Computed values

monoclinic hafnium oxide (space group No. 14), (001) in-plane biaxial strain of -0.75% / PW91 / calculated direct band gap 4.056 eV; vs experimental value: unstrained HfO2 (monoclinic, P21/c): smallest direct gap 5.61 eV (powder, 300 K, diffuse reflectance)
PbGeO₂ (space group No. 129), lattice parameters set to SnGeO₂ values / r2SCAN / calculated direct band gap 1.760 eV
AgCl (silver chloride) (space group No. 216), +3% strain along [110], no Poisson relaxation / WC / calculated direct band gap 1.198 eV; vs experimental value: unstrained AgCl (Fm-3m): smallest direct gap 5.15 eV
In₄Te₂SeS (space group No. 156), -1.5% biaxial (0001) strain at constant perpendicular cell length / HSE06 / calculated direct band gap 0.755 eV
SrSnS₃ (space group No. 186) / HSE06 / calculated direct band gap 1.184 eV
Ge₃Si₅ (space group No. 6), [100] axis strained uniaxially by -2.4% / HSEsol / calculated direct band gap 0.444 eV
GeSc₂SeTe₃ (space group No. 44), [001] axis strained uniaxially by +3% / PBEsol (remark: doubtful: the gap is so narrow that the bands may be crossed or inverted) / calculated direct band gap 0.234 eV
K2NiF4-type barium orthostannate / GLLB-SC / calculated direct band gap 5.196 eV